Simulation summary

[r²SCAN] rutile WO2 (P42/mnm): formation energy per atom = -2.0 eV atom⁻¹ [experiment: WO2 (monoclinic, P21/c): formation enthalpy -589.5 kJ/mol, or -2.037 eV/atom (298 K)]
[HSE] α′-gallium sesquisulfide (Cc): formation energy per atom = -0.8 eV atom⁻¹ [experiment: formation enthalpy -516 kJ/mol (298 K, thermochemical tables)]
[r²SCAN] Ca2GdTaO6 (P21/c): formation energy per atom = -3.4 eV atom⁻¹
[r²SCAN] TlBa2CuHgO5 (I4mm): formation energy per atom = -1.6 eV atom⁻¹
[r²SCAN] intermetallic MoRu2 (C2/m): formation energy per atom = 0.0 eV atom⁻¹
[r²SCAN] cesium barium aluminum fluoride (CsBa2Al2F11) (I4/mmm): formation energy per atom = -4.0 eV atom⁻¹
[r²SCAN] iron cobalt silicide (Fe3Co4Si) (P4/mmm): formation energy per atom = -0.3 eV atom⁻¹
[r²SCAN] intermetallic LiSm2Rh2 (Immm): formation energy per atom = -0.6 eV atom⁻¹
[r²SCAN+U] t-lithium iron dioxide (Pna21): formation energy per atom = -1.9 eV atom⁻¹ [experiment: LiFeO2 (cubic, Fm-3m): formation enthalpy -769 kJ/mol (298 K)]
[r²SCAN+rVV10] Sb2Se (P-3m1): formation energy per atom = -0.1 eV atom⁻¹
[r²SCAN] cubic quadruple perovskite PbMn7O12: formation energy per atom = -2.0 eV atom⁻¹
[r²SCAN] KYMnWO6 (P21): formation energy per atom = -2.7 eV atom⁻¹
[r²SCAN] gadolinium nickel phosphide (GdNi2P2) (I4/mmm): formation energy per atom = -1.1 eV atom⁻¹
[r²SCAN] Ag2BeSiTe4 (I-4): formation energy per atom = -0.2 eV atom⁻¹
[r²SCAN] Ti5CuSb2 (I4/mcm): formation energy per atom = -0.4 eV atom⁻¹
[r²SCAN+U] tin tungsten oxide (Sn5W8O22) (P63/m): formation energy per atom = -1.8 eV atom⁻¹
[r²SCAN+rVV10] CsK(OH)2 (P21): formation energy per atom = -1.5 eV atom⁻¹
[r²SCAN+rVV10] stibioclaudetite (SbAsO3) (P21/c): formation energy per atom = -1.4 eV atom⁻¹
[r²SCAN+rVV10] strontium tin sulfide (SrSnS3) (Pnma): formation energy per atom = -1.3 eV atom⁻¹
[r²SCAN] lutetium cobalt silicide (Lu2Co3Si5) (C2/c): formation energy per atom = -0.7 eV atom⁻¹
[r²SCAN] Sc4AsS3 (I4/mmm): formation energy per atom = -2.0 eV atom⁻¹
[r²SCAN+rVV10] Tl2BiSbTe4 (P2/m): formation energy per atom = -0.3 eV atom⁻¹
[r²SCAN] RhZn4 (I4/m): formation energy per atom = -0.3 eV atom⁻¹
[r²SCAN] zinc zirconium oxide (Zn2ZrO4) (P4322): formation energy per atom = -2.4 eV atom⁻¹